First-principles data

Within rev-vdW-DF2, Re3Se4Te2 (space group P-3m1, #164) is found to have a D(E) averaged from about 0.2 eV below to about 0.2 eV above EF of 0.761 states/eV per atom.

Within r2SCAN+D3(BJ), In3Pd2 (space group P-3m1, #164) is found to have a formation energy from the elements of -0.6 eV per atom. Experiment gives In3Pd2 (P-3m1) a formation enthalpy of -276.2 kJ/mol (powder, 320 K, liquid-tin solution calorimetry).

Within mBEEF, CoGe2 (space group Cmce) (+1.8% shear strain between [001] and [100]) is found to have a D(E) averaged from about 0.4 eV below to about 0.4 eV above EF of 0.409 states/eV per atom.

Within GGA-PBEsol, KGeF3 (space group P2_1/m, #11) is found to have a computed Eg of 3.5 eV.

Within optB86b-vdW, AlLa2SrN (space group P4/mmm, #123) is found to have a formation energy from the elements of -0.7 eV per atom.

GaKC2O6 (space group R-3, #148) was studied in GGA-PBEsol, where its CBM effective mass equals 1.06 mₑ.

Within HISS, Hg2Zr3Hf (space group P4mm, #99) is found to have a minimum optical phonon frequency ω_min at the Γ point (imaginary modes negative) of 67.23 1/cm.

lithium gallium selenide (space group I-42d, #122) was studied in LDA, where its volume equals 22 Å^3/atom. As measured, LiGaSe2 (Pna21) has a volume of 22.98 Å³/atom (diffraction).

Within LDA, Be3CdS3Se (space group R3m) is found to have a mh* (harmonic average over directions) of 0.451 mₑ.

Within LDA, W3Rh (space group Fm-3m) is found to have a formation energy from the elements of 0.2 eV per atom.

In2O3 (space group R-3) (+1.5% shear strain between [11-20] and [1-100]) was studied in GW (G0W0@HSE06), where its computed Eg equals 3.0 eV. Experiment gives unstrained In2O3 (cubic, Ia-3) a band gap of 2.8 eV.

Within HSE06, Ga2TeS (space group R3m, #160) is found to have a D(E) averaged from about 0.2 eV below to about 0.2 eV above EF of 0.172 states/eV per atom and an average Fermi velocity of 7.705 10⁵ m/s.